Computed values

hcp nickel, (0001) facet, 4.0 Å thick by DFT-PBEsol -> electronic DOS in a window of about ±0.2 eV centered on the Fermi energy 1.895 states/eV per atom, spin polarization around the Fermi energy -81.40 %, maximum spin magnetic moment on a single atom 0.742 Bohr magnetons
lanthanum silver oxysulfide in No. 129, (100) facet, 4.0 Å thick by DFT-PBEsol -> IP 4.82 eV
ZnSeO4 in P2/c, (001) surface, 7.2 Å film by WC (remark: doubtful: the cells may differ in a second way, such as a distortion that only some of them made, so their differences needn't come from the stated change) -> EA 6.01 eV
Cd1 Mg2 O4 Zn1 in No. 156, neutral missing Cd atom (v<sub>Cd</sub>), simulation box of 32 atoms by DFT (LDA) -> average outward displacement of the defect's nearest neighbors 0.060 Å, maximum atomic displacement in the host lattice 0.249 Å
As1 Nb1 S4 in No. 8, ultrathin sheet, number of layers: 2 by PBE+D3(BJ) -> energy of cleavage 0.45 J m-2
BaCaGa4P4 in P-3m1, (11-20) surface, 3.9 Å film by DFT (r2SCAN) (remark: doubtful: it includes the strain energy of another functional's geometry) -> surface formation energy 0.57 J m-2
Ga1 In1 Te2 in No. 166, (11-20) facet, 4.2 Å thick by DFT-PBE -> EA 4.57 eV
marcasite ruthenium diphosphide by DFT-PBE -> a-axis lattice constant 5.137 Å, lattice parameter b 5.919 Å, unit-cell edge length c 2.898 Å [expt.: a = 5.117, b = 5.891, c = 2.871 Å (diffraction, on the paper's own axes)]
Cd1 H2 O2, P atom occupying an O lattice site (P<sub>O</sub>) in a sheet, doped with 7.14% phosphorus by RPBE (remark: doubtful) -> workfunction 2.99 eV
TaIrO4 in Pmn21, Sb substituting for Ta, 12.5% Sb by r²SCAN+D3(BJ) -> electronic DOS in a window of about ±0.4 eV centered on the Fermi energy 0.238 states/eV per atom
Au1 Pd1 in No. 166, neutral missing Au atom (v<sub>Au</sub>), simulation box of 32 atoms by DFT-PBE (remark: doubtful) -> electronic DOS in a window of about ±0.4 eV centered on the Fermi energy 0.729 states/eV per atom
Co2 Fe1 Ni3 in No. 99 by DFT-PBEsol -> volume per atom 10.5 Å3/atom